Computed values

TiV₂O₇ (Cc) by r²SCAN+U+rVV10 → cell volume per atom 14.9 A^3/atom
CuAu-ordered Ga₀.₅Al₀.₅N by r2SCAN → cell volume per atom 10.9 A^3/atom
Hg₃As₄O₈ (P2/c) by r²SCAN+rVV10 → cell volume per atom 18.6 A^3/atom
Li₄CuZnGe₂ (P4̄m2) by r²SCAN+rVV10 → cell volume per atom 13.4 A^3/atom
Mg2ZnSe2S (Cmc21) by HSE06 → cell volume per atom 24.1 A^3/atom
Ba₃SrGa₃Al₃O₁₂Te (R3c) by r2SCAN → cell volume per atom 19.7 A^3/atom
Li6Mg2Ta5Sb5O30 (P1) by r2SCAN → cell volume per atom 10.9 A^3/atom
aluminum antimonide (AlSb) (Pnnm) by r²SCAN+rVV10 → cell volume per atom 29.8 A^3/atom [experiment: AlSb (F-43m): volume 28.86 Å³/atom (diffraction)]
Mo₂As (P4/nmm) by r2SCAN → cell volume per atom 15.7 A^3/atom
NaLaIn₄I₈ (I4̄) by r2SCAN → cell volume per atom 39.8 A^3/atom
CuHf₄S₈ (F4̄3m) by r²SCAN+rVV10 → cell volume per atom 20.8 A^3/atom
Ba₃LaTl₂Pb₆ (P3̄m1) by vdW-DF-cx → cell volume per atom 34.5 A^3/atom
Tl₁₀Hf₅O₂F₃₀ (P1̄) by r²SCAN+rVV10 → cell volume per atom 16.4 A^3/atom
orthorhombic chromium vanadate (Cmcm) by r2SCAN → cell volume per atom 11.4 A^3/atom [experiment: volume 11.38 Å³/atom (diffraction)]
bismuth oxide (Bi₂O₃) (Cmce) by HSE06 → cell volume per atom 18.2 A^3/atom [experiment: Bi2O3 (P-421c): volume 16.91 Å³/atom (diffraction)]
Mg30CdZnO32 (P4/mmm) by r2SCAN → cell volume per atom 9.4 A^3/atom
La₃TiO₆ (Cmc2₁) by r²SCAN+U → cell volume per atom 16.1 A^3/atom
KTl₅O₃ (P31m) by r2SCAN → cell volume per atom 23.7 A^3/atom
KMnHTe (P3m1) by r²SCAN+rVV10 → cell volume per atom 25.7 A^3/atom
TmFe4Si2 (Pnnm) by r2SCAN → cell volume per atom 13.9 A^3/atom
LiAg₂SbSeS₃ (Pc) by r2SCAN → cell volume per atom 24.2 A^3/atom
Cs₂Au₃ (Immm) by r²SCAN+rVV10 → cell volume per atom 30.7 A^3/atom
CaMg₅Bi₄ (P3̄m1) by r²SCAN+rVV10 → cell volume per atom 28.6 A^3/atom
LiZrSe₂ (P3̄m1) by r2SCAN → cell volume per atom 20.2 A^3/atom